DFT results

1. tetragonal PdZn2Zr3 (#123): vdW-DF-C09 mean density of states in a window of roughly ±0.4 eV centred on EF 0.778 states/eV per atom
2. trigonal Au2CNV4 (#164): DFT (r2SCAN) electrical resistivity at 300 K 29.2 μΩ-cm
3. monoclinic BiNa2S4Sc (#10): DFT (r2SCAN) (remark: doubtful) electron band mass 0.94 m₀
4. SnGe (Imm2): DFT (r2SCAN) (remark: without LO-TO splitting) maximum zone-center phonon frequency (no LO-TO splitting) 251 cm-1
5. triclinic Bi3LaO12Sc4 (#1): DFT (PBEsol) average high-frequency dielectric constant 5.772, polarization-averaged long-wavelength refractive index 2.402
6. rhombohedral Br6GaIn2Na (#148): hybrid DFT (HSE06) min. optical phonon freq. at Γ (imag. as negative) 36.09 cm-1
7. hexagonal TeZn (#186), pressure: 2 GPa: hybrid DFT (HSE06) V/N 27.9 Å³ per atom [experiment: TeZn (F-43m) at ambient pressure: volume 28.22 Å³/atom (diffraction)]
8. monoclinic KO4TaTl2 (#8): optB86b-vdW (remark: doubtful: it includes the strain energy of another functional's geometry) heat of formation -1.97 eV atom⁻¹